Simulation summary

Task: estimate the PBE result for CsCl-type MgLa (-3% (001) biaxial strain, out-of-plane dimension fixed).
Answer: lowest q = 0 optical phonon frequency ν_opt (minus sign if imaginary) 209.7 1/cm

Task: estimate the r2SCAN result for TiTaRu2 [Fm-3m].
Answer: mean carrier speed at the Fermi energy 3.561 10⁵ m/s, G_Hill 86.45 GPa, modulus of elasticity (Hill average) 232.6 GPa, C11 351.0 GPa, C12 200.4 GPa and C44 94.85 GPa

Q: What does PBEsol give for ordered Mg0.5Zn0.5O [Pmc21]?
A: The electron effective mass is 0.27 mₑ.

Q: What does rVV10 give for VSnTe4 [P2/m] (under +0.75% shear between [100] and [010])?
A: The magnetic moment per atom is 0.00 μ_B/atom.

Q: What does LDA give for ordered Hf0.5Zr0.5GeO4 [I-4] (remark: doubtful)?
A: The orientationally averaged effective hole mass (harmonic average) is 3.382 mₑ.

Task: estimate the PBEsol result for NbW2 [P-3m1].
Answer: ab-plane ρ × λ 7.815 10⁻¹⁶ Ω m² and c-axis resistivity–mean free path product 8.105 10⁻¹⁶ Ω m²

Task: estimate the PBE+D3(BJ) result for GaAlO3 [R-3] (P = 8 GPa).
Answer: calculated Eg 4.12 eV
In experiments on GaAlO3 (alloy, R-3c), the band gap is 6.45 eV (film, XPS energy-loss onset).

Task: estimate the PBEsol result for VZr [Pm-3m] (remark: not the ground state).
Answer: magnetic moment per atom 0.96 μ_B/atom

Task: estimate the PBEsol result for Ge3TiO8 [C2/m] (at the lattice parameters of Ge3SiO8).
Answer: static dielectric constant κ 20.1

Q: What does PBE give for ScAs (scandium monoarsenide) [F-43m]?
A: The static dielectric constant κ is 12.9.

Q: What does PBE give for FeSbS2Te2 [P-6m2]?
A: The magnetic moment per atom is 0.23 μ_B/atom.

Q: What does PET-OMat-S+D3(BJ) (machine-learned potential) give for MoSeTe [P63mc]?
A: The average volume per atom is 21.8 Å³/atom.